{"formula": "BaSr2Zn3O6", "sg": "C2, monoclinic", "xc": "r2SCAN+rVV10", "cell volume per atom [Å³/atom]": 15.5}
{"formula": "ordered InP0.75As0.25", "sg": "R3m, rhombohedral", "xc": "GFN1-xTB (tight binding)", "cell volume per atom [Å³/atom]": 26.9}
{"formula": "YReNi4", "sg": "F-43m, cubic", "xc": "r2SCAN meta-GGA", "cell volume per atom [Å³/atom]": 13.5}
{"formula": "TaVW2", "sg": "Fm-3m, cubic", "xc": "HSE06 hybrid DFT", "cell volume per atom [Å³/atom]": 15.6}
{"formula": "Au2CuAlTe4", "sg": "P1, triclinic", "xc": "PET-OMat-S (machine-learned potential)", "cell volume per atom [Å³/atom]": 29.3}
{"formula": "Al4B2P5Sb", "sg": "P3m1, trigonal", "xc": "r2SCAN meta-GGA", "cell volume per atom [Å³/atom]": 18.7}
{"formula": "WMo2TiSe8", "sg": "P3m1, trigonal", "case": "+2.4% uniaxial strain along [11-20]", "xc": "BEEF-vdW", "cell volume per atom [Å³/atom]": 23.0}
{"formula": "Ag8Ge", "sg": "I4/mmm, tetragonal", "xc": "DFT (PBEsol)", "cell volume per atom [Å³/atom]": 16.7}
{"formula": "CdAg3", "sg": "C2/m, monoclinic", "xc": "PET-OMAD-S (machine-learned potential)", "cell volume per atom [Å³/atom]": 17.3}
{"formula": "KTaO3", "sg": "Fd-3m", "experiment": "KTaO3 (Pm-3m): volume = 12.69 Å³/atom (298 K, diffraction)", "xc": "DFT (PBEsol)", "cell volume per atom [Å³/atom]": 14.8}
{"formula": "ordered ZnS0.5Se0.5", "sg": "I-42d, tetragonal", "xc": "r2SCAN meta-GGA", "cell volume per atom [Å³/atom]": 21.1}
{"formula": "WNi3", "sg": "P6_3/mmc, hexagonal", "xc": "r2SCAN meta-GGA", "cell volume per atom [Å³/atom]": 11.7}
{"formula": "HfZrAg", "sg": "Immm, orthorhombic", "xc": "r2SCAN meta-GGA", "cell volume per atom [Å³/atom]": 20.8}
{"formula": "ordered Ga0.5In1.5NSb", "sg": "Pm, monoclinic", "xc": "rev-vdW-DF2", "cell volume per atom [Å³/atom]": 21.4}
{"formula": "fergusonite LuNbO4", "sg": "C2/c, monoclinic", "xc": "DFT (PBEsol)", "cell volume per atom [Å³/atom]": 11.7}
{"formula": "Na2H16SO12", "sg": "P-1, triclinic", "case": "+1.5% biaxial strain in the (001) plane", "experiment": "unstrained Na2H16SO12 (P-1): volume = 8.45 Å³/atom (293 K, diffraction)", "xc": "PET-OMat-S+D3(BJ) (machine-learned potential)", "cell volume per atom [Å³/atom]": 8.6}